First-principles data

Formula; Space group; Case; lab value; Theory; Remark; Result
tetragonal RhMo2Ti2; I4/mmm; -; -; r2SCAN+SOC; -; mean density of states in a window of roughly ±0.2 eV centred on EF 0.402 states/eV per atom
CuCrO2; C2/m; -; CuCrO2 (R-3m): ordered moment = 2.8 μB (single crystal, for Cr, 5 K, neutron diffraction); r2SCAN-L; -; largest on-site spin moment 2.710 μ_B
orthorhombic NiV; Cmmm; -; -; PET-OMat-S (machine-learned potential); -; volume per atom 12 Å³ per atom
tetragonal Co3Ru3Ta2; P4mm; neutral Ru-on-Co antisite (Ru_Co) (next to 4 Co, 4 Ru and 4 Ta), vs. pure elements, 32 atoms/cell; -; MACE-MPA-0 (machine-learned potential); -; E_form 0.1 eV
orthorhombic SnPb3Se4; Cmmm; Au on the Pb site (Au_Pb) (site 1 of 2), 1 in every 12 substituted; -; GGA-PBEsol; -; computed energy of the lowest unoccupied state relative to the highest occupied state 0.000 eV
monoclinic ordered InP0.5As0.25Sb0.25; Cm; S on the As site (S_As) (site 2 of 2), 1 in every 4 substituted; -; DFT-LDA; doubtful: it includes the strain energy of another functional's geometry; substitutional energy -0.3 eV
ZrPd6Bi; P4/mmm; Cd substituting for Bi, 1 in 4; -; vdW-DF2; doubtful: it includes the strain energy of another functional's geometry; substitutional energy -1.3 eV
CuAl2Se3I; Cm; -; -; r²SCAN; -; "computed largest spacing between adjacent energy levels near the Fermi level 1.600 eV; computed energy of the lowest unoccupied state relative to the highest occupied state 1.600 eV"
trigonal VZrHfS6; P312; -; -; r2SCAN+D3(BJ); -; computed bandgap 0.0 eV
tetragonal SnAg2MgSe4; I-42m; As on the Se site (As_Se), x_As = 5%; -; HSE; doubtful: the step to a band edge, which was taken from another method's bands, may not hold here; "computed largest spacing between adjacent energy levels near the Fermi level 0.987 eV; computed energy of the lowest unoccupied state relative to the highest occupied state 0.987 eV"
rhombohedral SnZrHfS6; R3; two-dimensional structure, layer count 2; -; TASK; -; ionization energy 7.1 eV
rhombohedral Sn2Mg2Ca2Ba(10-11); R-3m; 4.3 Å slab; -; mBEEF; doubtful: it includes the strain energy of another functional's geometry; surface energy γ 0.8 J m-2
zinc-blende GaSb; F-43m; C substituting for Ga, 1 in 16; -; SevenNet-0 (machine-learned potential); -; substitutional energy 3.4 eV
Sn3GeCSi7; Cm; -; -; PET-OMat-S (machine-learned potential); -; enthalpy of formation 0.2 eV per atom
hexagonal CdCaPH; P63mc; -; -; PET-MAD-S 1.6 (machine-learned potential); without LO-TO splitting; maximum zone-center phonon frequency (no LO-TO splitting) 1364 cm⁻¹
SrScPd2Al; I-4m2; (100) surface, 6.4 Å film; -; HSE12s+SOC; -; mean density of states in a window of roughly ±0.2 eV centred on EF 0.571 states/eV per atom